Computed values

Within PBEsol, ReNbSi4(100) surface (C2/m) (15.9 Å thick film) is found to have a work function of 5.01 eV.
rhombohedral elemental bismuth(11-20) surface (R-3m) (11.5 Å thick film) was studied in PBE, where its work function equals 4.23 eV. When Bi (R-3m) is measured, the work function is 4.35 eV (polycrystal).
ZnLi2(11-20) surface (R3m) (10.0 Å thick film) was studied in PBE, where its work function equals 2.82 eV.
Within PBEsol, the (10-10) face of niccolite (nickel monoarsenide) (6.2 Å thick film) is found to have a work function of 4.97 eV.
Within PBE, the (110) surface of IrCo2Ni (Pmmm) (8.4 Å film) (remark: not the ground state) is found to have a work function of 5.16 eV.
Within r²SCAN, InSn(010) surface (C2/m) (6.7 Å thick film) is found to have a work function of 4.13 eV.
palladium diselenide(110) surface (Pa-3) (6.6 Å thick film) was studied in PBE, where its work function equals 4.98 eV. In the lab, PdSe2 (puckered pentagonal layered, Pbca) shows a work function of 4.88 eV (film, 20 layers, Kelvin probe force microscopy).
MnP-type nickel monogermanide(010) surface (3.5 Å thick film) was studied in LDA, where its work function equals 4.71 eV.